According to r²SCAN, HfCr$_{3}$Zn$_{2}$N$_{2}$ (space group No. 8) has an atomic volume of 13 A^3/atom.
According to PBEsol, MgHgS2 (space group Pmc21) has an atomic volume of 24 A^3/atom.
According to HSE06, BaAg2Zn2 (space group Fmmm) has an atomic volume of 24 A^3/atom.
At the PBEsol+D3(BJ) level, SrCaAuP (space group No. 8) shows an atomic volume of 27 A^3/atom.
According to PBEsol, LaIrZn (space group Imma) has an atomic volume of 19 A^3/atom.
At the MACE-MPA-0 (machine-learned potential) level, FeRh$_{3}$Al$_{2}$ (space group No. 123) shows an atomic volume of 14 A^3/atom.
At the SOGGA level, ScAl5As5Se (space group P1) shows an atomic volume of 18 A^3/atom.
At the r²SCAN level, ordered TaPd$_{9}$In$_{0.5}$Ga$_{1.5}$ (space group No. 139) shows an atomic volume of 15 A^3/atom.
According to PBEsol, Ti2Pt3Zn2 (space group R-3m) has an atomic volume of 16 A^3/atom.
According to GFN1-xTB (tight binding), rock-salt VN (space group Fm-3m) has an atomic volume of 8 A^3/atom. In experiments on it, the volume is 8.82 Å³/atom (293 K, diffraction).
At the PBEsol level, Sc$_{5}$GeS$_{5}$ (space group No. 12) shows an atomic volume of 19 A^3/atom.
At the PBEsol level, ordered Pt$_{4}$Zn$_{0.5}$Cd$_{2.5}$Al (space group No. 38) shows an atomic volume of 16 A^3/atom.